Computed values

compound & symmetry & case & functional & result & measured \\
\hline
TaNbCN & P-6 & +1.5% equibiaxial strain in (11-20), other strain components zero & DFT-PBE & DOS within ~0.4 eV of EF 0.364 states/eV per atom; strain energy per atom 10.01 meV/atom; mean in-plane stress (negative in compression) 9.143 GPa & - \\
Y2BAlN4 & Pmm2 & - & DFT-PBE & volume per atom 13 Å³ per atom & - \\
antifluorite Mg2Pb & - & ε_[001] = -3%, uniaxial & DFT-PBE & DOS within ~0.2 eV of EF 0.106 states/eV per atom; strain energy per atom 3.501 meV/atom; uniaxial stress σ (positive in tension) -1.350 GPa & - \\
WCo & Pm-3m & constrained to the TaCo lattice & DFT-PBEsol & DOS within ~0.4 eV of EF 1.514 states/eV per atom; highest zone-center phonon frequency of the computed cell 100.8 cm-1; largest on-site spin moment 1.166 μB & - \\
Ni3Cu3Sn2 & Pm & - & DFT-r2SCAN & calculated density 9.505 g/cm³; mean distance to the closest neighbouring atom 2.586 Å; unit-cell parameter a 4.678 Å; lattice constant b 4.280 Å; lattice constant c 5.271 Å; β angle of the conventional unit cell 90.44 deg & - \\
Ag6PAs & P-6m2 & - & DFT (LDA) & DOS within ~0.2 eV of EF 0.221 states/eV per atom & - \\
Gd3AlC & Pm-3m & - & PET-OMat-S (machine-learned potential) & volume per atom 24 Å³ per atom & - \\
rock-salt PbTe & - & - & MACE-MPA-0 (machine-learned potential) & volume per atom 35 Å³ per atom & volume 33.60 Å³/atom (diffraction) \\